Calculated properties

crystal; symmetry; system; method; remark; result; expt.
tetragonal In₂SnS; I4̄2d, no. 122; biaxial ε_∥ = +1.5%, (001) plane; LDA; -; volume 30 Å³ per atom; -
LaTiSiGe2; I-4m2; -; PBEsol; -; volume 19 Å³ per atom; -
orthorhombic Al₄As₃Sb; Pmm2, no. 25; biaxial ε_∥ = +0.5%, (001) plane; r2SCAN; -; "lattice constant a 4.123 Å; lattice constant b 8.255 Å; lattice constant c 5.768 Å; density 3.844 g/cm³; mean distance to the nearest neighbour 2.491 Å; shortest distance from Al to its first shell of neighbours 2.455 Å"; -
trigonal HfSn₂Te₆; P3̄m1, no. 164; +2% biaxial strain parallel to (0001), zero out-of-plane strain; BEEF-vdW; -; "density of states within about 0.2 eV of the Fermi level 0.381 states/eV per atom; energy relative to the unstrained cell 6.153 meV/atom; mean in-plane stress, positive in tension 1.375 GPa"; -
RhAl7; P4/mmm; -; PBEsol+DMFT; -; "largest lasting moment of a d shell in the paramagnet 0.035 μB; largest instantaneous moment of a d shell 1.123 μB; mass enhancement of the quasiparticles 1.014"; -
orthorhombic tridymite (SiO2); C2221; -2% biaxial strain in the (100) plane; HSE06; -; "theoretical smallest direct gap 7.534 eV; energy relative to the unstrained cell 3.587 meV/atom; mean in-plane stress, positive in tension -1.910 GPa"; unstrained SiO2 (P42/mnm): optical gap = 8.75 eV (single crystal, 290 K, optical absorption threshold)
RbInO2; R-3m; +3% uniaxial strain along [0001], other dimensions held; BEEF-vdW; -; theoretical smallest direct gap 2.030 eV; -
tetragonal strontium hafnate; I4/mcm, no. 140; biaxial ε_∥ = -1.5%, (110) plane; r2SCAN; -; static dielectric constant 35; unstrained SrHfO3 (orthorhombic perovskite, Pnma): static permittivity = 26.2 (300 K, parallel-plate capacitance)
purple plague (AuAl₂); -; biaxial ε_∥ = -1.5%, (111) plane; EAM (force field); -; volume 20 Å³ per atom; unstrained AuAl2 (Fm-3m): volume = 18.00 Å³/atom (diffraction)
cubic BaFeO₃; Pm3̄m, no. 221; biaxial ε_∥ = +2.4%, (111) plane; PBEsol; without LO-TO splitting; highest zone-center phonon frequency 434 cm⁻¹; -
tetragonal AuAl₄Si; P4/mmm, no. 123; -; SCAN+rVV10; -; volume 18 Å³ per atom; -
hexagonal Zr₃Ir₂AgAl₃; P6̄2m, no. 189; -; HSE06; -; theoretical band gap 0.0 eV; -
cubic In₄AsP₃; Pm3̄m, no. 221; +2% uniaxial strain parallel to [110]; GFN1-xTB (tight binding); without LO-TO splitting; highest zone-center phonon frequency 277 cm⁻¹; -
orthorhombic Pt₂CuAl; Pmmm, no. 47; -; MS-B86bl; -; volume 14 Å³ per atom; -
cubic MgSc₂O₄; Fd3̄m, no. 227; -; PBEsol; without LO-TO splitting; highest zone-center phonon frequency 617 cm⁻¹; -
InSnSb; P3m1; +1.5% uniaxial strain along [0001], other dimensions held; rev-vdW-DF2; -; theoretical band gap 0.0 eV; -
WRu3Cu2; P4/mmm; on the lattice of WPt3Cu2; PBEsol; -; "density of states within about 0.2 eV of the Fermi level 1.428 states/eV per atom; Drude plasma energy (mean over directions) 5.728 eV; Drude plasma energy (in the basal plane) 6.459 eV; Drude plasma energy (along c) 3.870 eV; resistivity times mean free path, ρλ (mean over directions) 5.761 10⁻¹⁶ Ω m²; resistivity times mean free path, ρλ (in the basal plane) 4.622 10⁻¹⁶ Ω m²"; -
tetragonal NbSi₄C₅; I4̄m2, no. 119; -; PET-OMAD-S (machine-learned potential); -; formation energy -0.1 eV per atom; -
tetragonal Li₄PoTe; P4/mmm, no. 123; -; vdW-DF-cx; -; volume 25 Å³ per atom; -
orthorhombic TaCuAl; Imma, no. 74; -; EAM (force field); doubtful: it relaxed to a cell whose proportions differ from the given one's by over 8%; lowest optical phonon at the zone centre (negative if imaginary) -51.65 cm⁻¹; -
cubic strontium hexafluorogermanate; Fm3̄m, no. 225; biaxial ε_∥ = +1.2%, (111) plane; SevenNet-0 (machine-learned potential); -; "energy relative to the unstrained cell 0.666 meV/atom; mean in-plane stress, positive in tension 0.472 GPa"; -
rhombohedral KNa₂LaI₆; R3, no. 146; biaxial ε_∥ = +0.5%, (0001) plane; r2SCAN; -; "lowest optical phonon at the zone centre (negative if imaginary) 31.47 cm⁻¹; mean electronic relative permittivity 3.220; long-wavelength refractive index (mean over directions) 1.794; birefringence (extraordinary less ordinary index) 0.000"; -
monoclinic Ca₂AlGaNb₂O₁₀; C2, no. 5; -; HSE06; -; theoretical smallest direct gap 4.699 eV; -
hexagonal Zn₃SeC₃; P6̄m2, no. 187; -; vdW-DF3-opt2; -; density of states within about 0.2 eV of the Fermi level 0.362 states/eV per atom; -